formula	space group	theory	V/N [A^3/atom]	measured
tetragonal boron thiophosphate	I4̄	r2SCANh	19.1	BPS4 (I222): volume = 22.15 Å³/atom (diffraction)